First-principles data

1. CaCuTeF (P4/nmm): DFT (LDA) ΔH_f -2.0 eV per atom
2. monoclinic BiYK2S4 (P2/m, #10): hybrid DFT (HSE06) theoretical smallest direct gap 2.959 eV
3. cubic Ir7Fe (Fm-3m, #225), at 15 GPa: HISS (remark: not the ground state) volume 13 Å3/atom
4. trigonal Ag2ScYGe2 (P3m1, #156): BEEF-vdW volume 21 Å3/atom
5. RuAl3 (Pm-3n): rVV10 mean density of states in a window of roughly ±0.2 eV centred on E_F 0.376 states/eV per atom
6. Sn5SSe3Te (R3m): r²SCAN+SOC theoretical smallest direct gap 0.176 eV
7. cubic GaNiP (F-43m, #216): DFT-PBEsol ΔH_f -0.4 eV per atom
8. tetragonal MoYGe (P4/nmm, #129): SevenNet-l3i5 (machine-learned potential) softest optical mode frequency at q = 0 (negative if unstable) 89.31 1/cm
9. LaBi2O4Cl (P4/mmm): DFT (LDA) theoretical smallest direct gap 1.492 eV; vs experimental value: LaBi2O4Cl (P21/c): band gap 2.79 eV (powder, optical absorption edge)
10. rhombohedral BiLi2Na (R3m, #160): PET-OMat-S (machine-learned potential) volume 27 Å3/atom
11. cubic IrRbCs2H6 (Fm-3m, #225): r²SCAN+D3(BJ)-ATM volume 18 Å3/atom
12. cubic Mn2WSi (Fm-3m, #225): DFT-PBEsol ΔH_f -0.4 eV per atom
13. tetragonal SnSe2 (I-42d, #122), [110] axis strained by -4.5%, remaining dimensions unchanged: vdW-DF2 (remark: doubtful: it relaxed to a cell whose proportions differ from the given one's by over 8%) strain energy per atom 7.806 meV/atom, uniaxial stress σ (positive in tension) -1.302 GPa
14. tetragonal AlInCuLiS4 (I-4, #82): revPBE0 theoretical VBM–CBM gap 3.5 eV
15. tetragonal Li6S2Se (I4/mmm, #139), biaxially strained by +1.5% in the (001) plane: DFT (r2SCAN) out-of-plane strain normal to (001) -0.664 %
16. Sc2O3 (C2/m): GAM ΔH_f -3.0 eV per atom; vs experimental value: Sc2O3 (C-type (bcc), Ia-3): formation enthalpy -1909 kJ/mol (298.15 K)
17. tetragonal Ti2Hf2O (P4/mmm, #123), in the unit cell of Hf2Zr2O: LAK mean density of states in a window of roughly ±0.2 eV centred on E_F 0.640 states/eV per atom
18. tetragonal ordered Ba3In0.5Ga0.5O5 (I-42m, #121), biaxially strained by +3% in the (001) plane: OFR2 mean density of states in a window of roughly ±0.4 eV centred on E_F 1.140 states/eV per atom
19. monoclinic AgAsO2 (P21/m, #11): SevenNet-0 (machine-learned potential) volume 16 Å3/atom
20. rhombohedral LuCsSTe (R3m, #160): DFT-PBEsol theoretical VBM–CBM gap 0.9 eV
21. KAgZn3O4 (Cm), +1.6% biaxial strain in the (010) plane: MACE-MPA-0 (machine-learned potential) softest optical mode frequency at q = 0 (negative if unstable) 39.91 1/cm
22. Sc4HfTaCo6 (I4/mmm): r²SCAN+rVV10 mean density of states in a window of roughly ±0.4 eV centred on E_F 0.389 states/eV per atom, spin polarization near the Fermi level 53.78 %, largest local magnetic moment (spin contribution) 1.217 μB
23. hexagonal Ga3NiCu2Zr3 (P-62m, #189): BEEF-vdW volume 16 Å3/atom
24. tetragonal Ti2ZrSi2 (P4/mbm, #127): DFT-PBEsol (remark: without LO-TO splitting) maximum zone-center phonon frequency (no LO-TO splitting) 440 1/cm